CaHf3Pd12 in P4/mmm, Zr_Hf (site 1 of 2), sublattice concentration 1/6 | optPBE-vdW | energy of substitution: 0.19 eV
As4SO3 in P1 | optB88-vdW (remark: doubtful: it includes the strain energy of another functional's geometry) | excess enthalpy over a mechanical mixture of C2/m AsS and C2/m AsO: 32.51 meV atom⁻¹
(100) CaCuAl surface in Pnma, film thickness 14.0 Å | r2SCAN+D3(BJ)-ATM | specific surface energy: 1.30 J m⁻²
IrCo4 in I4/m | TASK | magnetization M: 1.76 μ_B/atom
stannite Cu2HgGeS4 in I-42m, Bi_S, sublattice concentration 1/16 | PBEsol+D3 (remark: doubtful: it includes the strain energy of another functional's geometry) | energy of substitution: 2.07 eV
(11-20) GdAl2Si2 surface in P-3m1, film thickness 6.3 Å | r2SCAN+SOC | N(E) within ~0.2 eV of EF: 0.272 states/eV per atom | maximum atom-resolved spin moment: 6.870 Bohr magnetons | largest single-atom μ_orb (magnitude): 0.007 Bohr magnetons
VHfTaC3 in P3m1, neutral Va_Hf, 24 atoms per supercell, pure elements as reference | DFT-PBEsol | formation energy: 6.80 eV
Mg5Y in P4/mmm | DFT-r2SCAN | calculated bandgap energy: 0.00 eV
Mg3Y3PdGa2 in P31m, neutral Mg_Ga, 27-atom supercell | DFT-PBEsol | N(E) within ~0.4 eV of EF: 0.758 states/eV per atom
pyrochlore lanthanum stannate, Lu_La, sublattice concentration 1/8 | r2SCAN+SOC | energy of substitution: 0.20 eV
EuHBr (europium hydride bromide) in P4/nmm, (100) surface, film thickness 10.1 Å | DFT-PBEsol | ionization energy: 2.42 eV
CdZn2Te3 in Imm2 | PET-OMat-S (machine-learned potential) | enthalpy of formation: -0.47 eV per atom
Lu2ZrTiO7 in Imma | optB88-vdW | orientationally averaged effective hole mass (harmonic average): 1.148 m₀
GdV4Mn3O12 in Im-3 | DFT-r2SCAN (remark: doubtful: the cell isn't fully relaxed) | N(E) within ~0.4 eV of EF: 0.333 states/eV per atom | spin polarisation of the electronic states near the Fermi level: 99.90 % | maximum atom-resolved spin moment: 7.019 Bohr magnetons
La3YNi4O10 in Pm | DFT-HSE06 | VRH shear modulus G: 60.10 GPa | Hill-averaged Young's modulus: 158.1 GPa | excess enthalpy over a mechanical mixture of P42/m La2Ni2O5 and P42/m Y2Ni2O5: 7.325 meV atom⁻¹ | VRH Poisson's ratio: 0.316 | polycrystalline P-wave velocity: 5.834 km/s | polycrystalline transverse sound velocity: 3.028 km/s
BaNb2O6 (barium metaniobate) in Pbam | DFT-r2SCAN | V/N: 13.9 Å³/atom [measured: BaNb2O6 (P21/c): volume = 13.86 Å³/atom (diffraction)]